Simulation summary

Crystal, Space group, Theory, Result, lab value
tetragonal Sc4MgZnGa2, P4/mmm, r2SCAN, volumetric mass density 4.385 g/cm^3; nearest-neighbor distance averaged over all atoms 2.910 angstrom; average distance d_avg from Zn to the 8 nearest atoms 2.889 angstrom; average distance d_avg from Mg to the 8 nearest atoms 2.972 angstrom, -
Cu2GeSeS2, Cc, r2SCAN, volumetric mass density 4.919 g/cm^3; nearest-neighbor distance averaged over all atoms 2.268 angstrom; cell parameter a 6.552 angstrom; unit-cell parameter b 11.41 angstrom; lattice parameter c 6.546 angstrom; conventional-cell β 108.9 degrees, -
arsenopyrite-type CoSb2, -, r2SCAN, volumetric mass density 8.354 g/cm^3; nearest-neighbor distance averaged over all atoms 2.523 angstrom; cell parameter a 6.486 angstrom; unit-cell parameter b 6.376 angstrom; lattice parameter c 6.522 angstrom; conventional-cell β 116.9 degrees, "density = 8.34 g/cm³ (300 K), a = 6.508, b = 6.388, c = 6.543 Å (powder, on the paper's own axes)"
monoclinic W3Se5S, Cm, r2SCAN+D3(BJ), volumetric mass density 8.948 g/cm^3; nearest-neighbor distance averaged over all atoms 2.474 angstrom; cell parameter a 5.679 angstrom; unit-cell parameter b 9.836 angstrom; lattice parameter c 6.768 angstrom; conventional-cell β 106.1 degrees, -
WHfTe3S, Cm, r2SCAN+rVV10, volumetric mass density 8.325 g/cm^3; nearest-neighbor distance averaged over all atoms 2.613 angstrom; cell parameter a 14.45 angstrom; unit-cell parameter b 3.533 angstrom; lattice parameter c 6.602 angstrom; conventional-cell β 113.1 degrees, -
Zr4Rh4In3Ga, Imm2, r2SCAN, volumetric mass density 8.991 g/cm^3; nearest-neighbor distance averaged over all atoms 2.707 angstrom; cell parameter a 4.522 angstrom; unit-cell parameter b 12.22 angstrom; lattice parameter c 7.956 angstrom; average distance d_avg from Ga to the 3 nearest atoms 2.549 angstrom, -
orthorhombic PtCo3Rh2Al6, Amm2, PBEsol, volumetric mass density 8.203 g/cm^3; nearest-neighbor distance averaged over all atoms 2.498 angstrom; cell parameter a 5.830 angstrom; unit-cell parameter b 4.131 angstrom; lattice parameter c 12.43 angstrom; average distance d_avg from Co to the 8 nearest atoms 2.518 angstrom, -
cubic Ca4Cd3Ag, Im-3m, r2SCAN, volumetric mass density 4.629 g/cm^3; nearest-neighbor distance averaged over all atoms 3.279 angstrom; cell parameter a 7.573 angstrom; average distance d_avg from Ag to the 8 nearest atoms 3.279 angstrom; average distance d_avg from Cd to the 8 nearest atoms 3.279 angstrom, -